We ran r2SCAN on Sr$_{2}$Pd$_{4}$As$_{3}$ (I$\bar{4}$m2) and found that its mean atomic volume is 20.8 Å3/atom.

We ran r2SCAN on Y$_{3}$MgO (Pm$\bar{3}$m) and found that its mean atomic volume is 22.6 Å3/atom.

We ran r2SCAN on zinc blende CdSe (F$\bar{4}$3m) and found that its mean atomic volume is 28.8 Å3/atom. As measured, CdSe (P63mc) has a volume of 28.05 Å³/atom (diffraction).

When V2BC (Cmcm) is calculated with r2SCAN, the mean atomic volume is 9.1 Å3/atom.